CrSb2 (Pnnm), on the lattice of NiSb2; vdW-DF-C09; theoretical band gap 0.0 eV; vs observed: unstrained CrSb2 (Pnnm): band gap = 0.16 eV (300 to 550 K, thermal gap, resistivity versus temperature)
copper(I) oxide (#224), biaxial ε$_{∥}$ = +1.6%, (110) plane; HSE06; theoretical band gap 1.9 eV; vs observed: unstrained Cu2O (Pn-3m): band gap = 2.1 eV (direct)
In6P5As (Pm); PBEsol; theoretical band gap 0.4 eV
TaW$_{7}$ (#10); PBEsol; theoretical band gap 0.0 eV
Mn$_{2}$SeTe (#8), biaxial ε$_{∥}$ = +1%, (010) plane; PBEsol; theoretical band gap 0.8 eV; vs observed: Mn2SeTe (alloy, P63mc): band gap = 2.7 eV (film, UV-visible optical transmission)
GaAlO$_{3}$ (#148); HSE06@PBE; theoretical band gap 5.5 eV; vs observed: GaAlO3 (alloy, R-3c): band gap = 6.45 eV (film, XPS energy-loss onset)
Na2CO3 (C2/m), +1.5% biaxial strain in the (001) plane, other dimensions held; PBEsol; theoretical band gap 3.9 eV
spinel zinc thioaluminate; PBE; theoretical band gap 2.5 eV; vs observed: band gap = 3.42 eV (spinel)